formula  case  theory  remark  result  observed
Zn-V codoped zincblende AlN with 8.33% and 4.17% of the cations replaced, respectively  unstressed, disorder represented by a single Al₄₂Zn₄V₂N₄₈ quasirandom cell  PBEsol  not checked against measurements  unit-cell edge length a 4.397 angstrom  -
CaF2-type PtGa₂  -  r2SCAN  -  lattice parameter along the a axis 5.934 angstrom  a = 5.911 Å (diffraction)
(Zn, Ti)-codoped w-GaN with Zn on 16.7% and Ti on 16.7% of cation sites  (0001)-oriented film at +2% biaxial strain, single Ga₃₂Zn₈Ti₈N₄₈ special quasirandom structure  r²SCAN+rVV10  not checked against measurements  unit-cell edge length a 3.274 angstrom; c lattice parameter 5.107 angstrom  -
wurtzite ZnO with 4.17% Mg on the cation sublattice  unstressed, disorder represented by a single Zn₄₆Mg₂O₄₈ quasirandom cell  r2SCAN  not checked against measurements  unit-cell edge length a 3.237 angstrom; c lattice parameter 5.209 angstrom  -